## rhombohedral SmAuO2 (space group #166)
hybrid DFT (HSE06) results
calculated energy gap: 0.00 eV

## α-niobium(IV) oxide, -1% (001) biaxial strain
hybrid DFT (HSE06) results
calculated energy gap: 1.56 eV
lab value: unstrained NbO2 (I41/a): band gap 0.88 eV

## orthorhombic CrFeIr2 (space group #47), +1% (001) biaxial strain
hybrid DFT (HSE06) results
calculated energy gap: 0.00 eV

## rhombohedral TiSn2S3Se3 (space group #146), under uniaxial strain of +2% in the [11-20] direction, other dimensions fixed
MS-PBEl results
calculated energy gap: 0.28 eV

## rhombohedral VNi (space group #166)
PBEsol+DMFT results
calculated energy gap: 0.00 eV

## orthorhombic Ba2SrY3Ag3Sn3 (space group #44)
r2SCAN+rVV10 results
calculated energy gap: 0.00 eV

## cubic MnAgCuAl (space group #216)
mBEEF results
calculated energy gap: 0.00 eV

## CaFeOSe (space group P21)
hybrid DFT (HSE06) results
calculated energy gap: 2.95 eV
lab value: CaFeOSe (orthorhombic layered, corner-shared FeSe2O2 tetrahedra, Pnma): band gap 1.83 eV (single crystal, 300 K, single-crystal optical absorption)

## orthorhombic NOCl (Tilden's reagent) (space group #62)
HSE06+D3(BJ) results
calculated energy gap: 2.73 eV

## trigonal HfSnPtS6 (space group #156), lattice fixed to that of HfSnPtSe6
GW (G0W0@r2SCAN) results
calculated energy gap: 1.58 eV

## monoclinic TaMo6Cr (space group #8)
DFT (r2SCAN) results
calculated energy gap: 0.00 eV

## tetragonal Pd8CuAuIn6 (space group #139), ε_[100] = -0.5%, uniaxial
DFT-PBEsol results
calculated energy gap: 0.00 eV

## Co5NiSe8 (space group F-43m), on the lattice of Co5NiS8
hybrid DFT (HSE06) results
calculated energy gap: 0.00 eV

## K3Mg2F7 (space group I4/mmm), -2% biaxial strain in the (001) plane
r2SCAN0 results
calculated energy gap: 10.46 eV

## tetragonal LaSr3Pd (space group #107)
AM05 results
calculated energy gap: 0.00 eV

## ZrCr6Ge6 (space group P6/mmm), -0.75% uniaxial strain along [0001]
MS-PBEl results
calculated energy gap: 0.00 eV

## Mg4Zn3CdSe8 (space group C2), +3% uniaxial strain along [001]
DFT-PBEsol results
calculated energy gap: 1.64 eV

## 27H-carborundum, ε_[11-20] = +1%, uniaxial
hybrid DFT (HSE06) results
calculated energy gap: 2.75 eV
lab value: unstrained SiC (4H polytype, P63mc): band gap 3.26 eV

## rhombohedral TaB2 (tantalum diboride) (space group #166)
WC results
calculated energy gap: 0.00 eV
lab value: TaB2 (phase not stated): band gap 0 eV (metallic, no gap)

## hexagonal Na6CdS4 (space group #186), lattice fixed to that of Na6FeS4
hybrid DFT (HSE06) results
calculated energy gap: 3.26 eV
lab value: unstrained Na6CdS4 (P63mc): band gap 2.92 eV (diffuse reflectance)

## alpha-cobalt metal (space group #194), up-up-down-down magnetic structure
PBEsol+SOC results
calculated energy gap: 0.00 eV
lab value: Co (P63/mmc): band gap 0 eV (a metal, no gap)

## tetragonal V2NbGa2 (space group #127)
HSE12+SOC results
calculated energy gap: 0.00 eV

## TiSn2NbSe8 (space group P3m1), -3% biaxial strain in the (0001) plane
r2SCAN+rVV10 results
calculated energy gap: 0.00 eV

## orthorhombic Ba2Lu2O5 (space group #46), -0.75% (100) biaxial strain
hybrid DFT (HSE06) results
calculated energy gap: 3.74 eV

## tetragonal Re3Pt12Cu (space group #123), +1.5% [001]/[100] shear strain
PBEsol+SOC results
calculated energy gap: 0.00 eV

## IrCoSi (space group P4/nmm)
r2SCAN-L results
calculated energy gap: 0.00 eV

## rhombohedral CoPd5 (space group #155)
PBEsol+DMFT results
calculated energy gap: 0.00 eV

## triclinic C10H6Br2AgI4N2 (space group #2), under 1 GPa
MVS results
calculated energy gap: 0.00 eV

## Nb5W2 (space group R-3m), on the lattice of V5W2
OFR2 results
calculated energy gap: 0.00 eV

## trigonal Co2Al3 (space group #164)
hybrid DFT (HSE06) results
calculated energy gap: 0.00 eV

## Ni3Cu3Ga2 (space group Pmmm), +3% biaxial strain in the (010) plane
DFT-PBEsol results
calculated energy gap: 0.00 eV

## hexagonal VCo3 (space group #194), +3% (0001) biaxial strain
DFT (r2SCAN) results
calculated energy gap: 0.00 eV